| Crystal | Symmetry | Case | Theory | Remark | Result | observed |
|---|---|---|---|---|---|---|
| breyite (CaSiO3) | P-1 | Sc substituting for Ca (site 1 of 3), 1 in 6 | r²SCAN+D3(BJ)-ATM | - | net spin moment of the cell 0.936 μB; largest spin moment on one atom 0.595 μB | - |
| Mg4VO5 | I4/m | (001) surface, 8.5 Å film | r2SCAN meta-GGA | not the ground state | electron affinity 1.41 eV | - |
| trigonal IrAg2CuAl4 | P3m1, No. 156 | (11-20) surface, 8.4 Å slab | r²SCAN+SOC | doubtful: it includes the strain energy of another functional's geometry | surface energy 1.34 J/m2 | - |
| boron monoselenide (BSe) | - | 2D form | DFT (PBEsol) | - | calculated widest gap near the Fermi level 2.873 eV; calculated gap between filled and empty levels 2.873 eV | - |
| orthorhombic LaPSe | Pnma, No. 62 | neutral vacancy on the La sublattice, 24-atom host supercell, chemical potentials taken from the elemental phases | MS1 | doubtful: it includes the strain energy of another functional's geometry | defect formation energy 7.30 eV | - |
| rhombohedral Sc2SnN | R-3m, No. 166 | - | SevenNet-l3i5 (machine-learned potential) | - | energy of formation -1.36 eV/atom | - |
| Fe5PtPdNi3 | Amm2 | - | HSE06 hybrid DFT | doubtful: it includes the strain energy of another functional's geometry | energy of formation -0.27 eV/atom | - |
| rhombohedral Sn2Te3 | R-3m, No. 166 | neutral vacancy on the Te sublattice (3-fold site), 35-atom supercell, Sn-rich conditions | DFT-LDA | doubtful: it includes the strain energy of another functional's geometry | defect formation energy 0.71 eV | - |
| Co3Pd2 | P-6m2 | Fe substituting for Co (site 1 of 4), 5.56% Fe | DFT (PBEsol) | - | density of states within about 0.4 eV of the Fermi level 1.082 states/eV per atom; spin polarisation near the Fermi level -56.12 %; net spin moment of the cell 35.6 μB; largest spin moment on one atom 2.796 μB | - |
| rhombohedral K3AuSe2 | R-3c, No. 167 | neutral vacancy on the K sublattice, 24-atom host supercell, chemical potentials taken from the elemental phases | rMS-RPBEl | doubtful: it includes the strain energy of another functional's geometry | defect formation energy 2.68 eV | - |
| cubic SrSnF6 | Fm-3m, No. 225 | - | SevenNet-l3i5 (machine-learned potential) | - | volume 21.6 Å³/atom | - |
| tetragonal NiCu2Al | I-4m2, No. 119 | (100) surface, 5.4 Å slab | WC | doubtful | density of states within about 0.2 eV of the Fermi level 0.497 states/eV per atom | - |
| tetragonal Pt9AgCu2 | P4/mmm, No. 123 | neutral vacancy on the Pt sublattice (site 4 of 4), 48-atom host supercell | DFT (PBEsol) | - | density of states within about 0.4 eV of the Fermi level 0.874 states/eV per atom | - |
| monoclinic V4Rh | C2/m, No. 12 | (001) surface, 13.1 Å slab | DFT (PBEsol) | - | calculated band gap 0.00 eV | - |
| orthorhombic silver indium telluride (AgInTe2) | Pna2_1, No. 33 | (010) surface, 13.6 Å slab | N12-SX | - | calculated band gap 1.59 eV | bulk AgInTe2 (I-42d): band gap = 0.96 eV |
| tetragonal Ru2Ge3 | P-4c2, No. 116 | Fe at the Ge position (5-fold site), 1 of 24 replaced | PET-OMat-S (machine-learned potential) | - | substitution energy 1.92 eV | - |
| FeIr7 | Fm-3m | neutral H interstitial, 32-atom cell | HSE12s | - | density of states within about 0.4 eV of the Fermi level 0.547 states/eV per atom; net spin moment of the cell 0.005 μB; largest spin moment on one atom 3.940 μB | - |
| MgScInS4 | Imma | Cr substituting for Sc, 1 in 4 | HSE06 hybrid DFT | - | lattice constant a 7.471 Å; lattice constant b 7.525 Å; lattice constant c 10.65 Å; mean distance from the doped site to its 6 nearest neighbours 2.453 Å; change in volume per atom -1.778 % | - |
| La3NOS2 | C2/m | - | DFT (PBEsol) | - | energy of formation -2.41 eV/atom | - |
| Mg2BN2Br | - | film, in (010) orientation,, about 10 Å thick, with phosphorus in place of the outermost boron | HISS | - | calculated smallest direct gap 3.345 eV | - |
| CaIrNi | C2/m | neutral Ni vacancy, 36-atom cell, from the pure elements | PET-OMat-S (machine-learned potential) | - | defect formation energy 1.46 eV | - |
| tetragonal Ta2Nb5 | I4/mmm, No. 139 | neutral vacancy on the Nb sublattice (site 3 of 3), 35-atom supercell, Nb-rich conditions | GAM | doubtful: it includes the strain energy of another functional's geometry | defect formation energy 4.34 eV | - |
| hexagonal TaWS4 | P-6m2, No. 187 | - | r²SCAN+D3(BJ) | - | lattice constant a 3.245 Å; lattice constant c 12.29 Å | - |
| rhombohedral Ba2PbB6O12 | R-3, No. 148 | neutral vacancy on the Ba sublattice, 42-atom host supercell, chemical potentials taken from the elemental phases | LAK | doubtful: it includes the strain energy of another functional's geometry | defect formation energy 9.00 eV | - |
| LaHf2Zn9 | R-3m | neutral Zn vacancy (site 2 of 3), 36-atom cell, from the pure elements | r2SCAN meta-GGA | - | defect formation energy 0.75 eV | - |
| SrCo2Ga3 | Cmcm | neutral Sr vacancy, 24-atom cell, from the pure elements | HSE06 hybrid DFT | doubtful: it includes the strain energy of another functional's geometry | defect formation energy 1.66 eV | - |
| monoclinic Bi3SbTe6 | P2_1/m, No. 11 | - | MACE-MPA-0 (machine-learned potential) | - | energy of formation -0.20 eV/atom | - |
| cubic LiZrPdAl | F-43m, No. 216 | Y at the Zr position, 1 of 8 replaced | r2SCAN meta-GGA | - | lattice constant a 6.373 Å; mean distance from the doped site to its 8 nearest neighbours 2.815 Å; change in volume per atom 1.640 % | - |
| rhombohedral Ca2Mg3Ga | R-3m, No. 166 | Si at the Ga position, Si doping level: 25% | rev-vdW-DF2 | - | density of states within about 0.4 eV of the Fermi level 0.629 states/eV per atom | - |
| orthorhombic Ti3AlO | Cmcm, No. 63 | (110) surface, 11.6 Å slab | r²SCAN+D3(BJ) | - | work function 3.49 eV | - |
| Ga8P5As3 | P3m1 | Zn substituting for Ga (site 2 of 8), 1 in 24 | r2SCAN meta-GGA | - | substitution energy 0.89 eV | - |
| tetragonal WFeIr2 | I4/mmm, No. 139 | (100) surface, 5.7 Å slab | DFT (PBEsol) | - | surface energy 3.55 J/m2 | - |